DFT results

Ag12 Ga1 Mg7 [No. 160]
functional: r²SCAN
formation energy from the elements: -0.15 eV atom⁻¹

olivine-type Mg₂SnSe₄
functional: r²SCAN
formation energy from the elements: -1.02 eV atom⁻¹

CaYAlO4 [I4mm]
functional: r2SCAN+rVV10
formation energy from the elements: -3.57 eV atom⁻¹

Cu2 Ga2 S3 Se1 [No. 5]
functional: r²SCAN
formation energy from the elements: -0.67 eV atom⁻¹

TbSnO3Cl [C2/m]
functional: r²SCAN
formation energy from the elements: -2.63 eV atom⁻¹

HfMo2O8 [P213]
functional: r²SCAN
formation energy from the elements: -2.55 eV atom⁻¹

Te3 Th1 [No. 63]
functional: r2SCAN+rVV10
formation energy from the elements: -1.10 eV atom⁻¹

tetragonal LaC2 [I4/mmm]
functional: r²SCAN
formation energy from the elements: -0.32 eV atom⁻¹
measured: formation enthalpy = -17 kcal/mol (298 K)

Hg1 O2 Zn1 [No. 166]
functional: r2SCANh
formation energy from the elements: -0.95 eV atom⁻¹

C4 Fe1 Tb2 [No. 72]
functional: r²SCAN
formation energy from the elements: -0.35 eV atom⁻¹

Nb1 Se5 [No. 2]
functional: r2SCAN+rVV10
formation energy from the elements: -0.48 eV atom⁻¹

Sr3CuAg2 [Cmcm]
functional: r2SCAN+rVV10
formation energy from the elements: -0.17 eV atom⁻¹

Ge6 Ir7 Mg4 [No. 229]
functional: r²SCAN
formation energy from the elements: -0.48 eV atom⁻¹

Cu3 S2 Se2 Ta1 [No. 35]
functional: HSE06+D3
formation energy from the elements: -0.59 eV atom⁻¹

Co1 Ni1 O3 [No. 148]
functional: r²SCAN
formation energy from the elements: -1.20 eV atom⁻¹

Ge3 In2 Mg1 Te2 [No. 5]
functional: r²SCAN
formation energy from the elements: -0.19 eV atom⁻¹

GeAs2 [Pbam]
functional: vdW-DF-cx
formation energy from the elements: -0.03 eV atom⁻¹

Hg1 Lu24 O48 Sr11 [No. 44]
functional: r²SCAN
formation energy from the elements: -3.53 eV atom⁻¹

CaNb2O6 [Pm-3]
functional: r2SCAN+rVV10
formation energy from the elements: -3.06 eV atom⁻¹
measured: CaNb2O6 (Pbcn): formation enthalpy = -2664 kJ/mol (powder, 298.15 K)

K1 Nb12 S16 [No. 147], without spin polarization
functional: r²SCAN
formation energy from the elements: -1.35 eV atom⁻¹

Fe7 Re2 [No. 164]
functional: r²SCAN
formation energy from the elements: 0.08 eV atom⁻¹

NdCu2Zn9 [I41/amd]
functional: r²SCAN
formation energy from the elements: -0.29 eV atom⁻¹

Ba8Pt8Te9O47 [P1], no spin
functional: r2SCANh
formation energy from the elements: -1.50 eV atom⁻¹

As4 Mg1 Sn2 Zn1 [No. 82]
functional: HSEsol
formation energy from the elements: -0.31 eV atom⁻¹

Ca2NbO4 [Pbca], no spin
functional: r2SCAN+rVV10
formation energy from the elements: -3.10 eV atom⁻¹

B3 La2 Na3 O9 [No. 38]
functional: r²SCAN
formation energy from the elements: -2.87 eV atom⁻¹

Au1 Hf2 Sb3 [No. 115]
functional: r²SCAN
formation energy from the elements: -0.47 eV atom⁻¹

Be8Cd8Ge16AsP31 [P1]
functional: r2SCANh
formation energy from the elements: -0.22 eV atom⁻¹

B4 Be2 Zr3 [No. 12]
functional: r²SCAN
formation energy from the elements: -0.79 eV atom⁻¹

Hf3 N4 [No. 63]
functional: r²SCAN
formation energy from the elements: -1.85 eV atom⁻¹

O14 Ti11 [No. 12]
functional: r²SCAN
formation energy from the elements: -2.96 eV atom⁻¹

S1 Sc5 Se4 [No. 166]
functional: r2SCAN+rVV10
formation energy from the elements: -1.90 eV atom⁻¹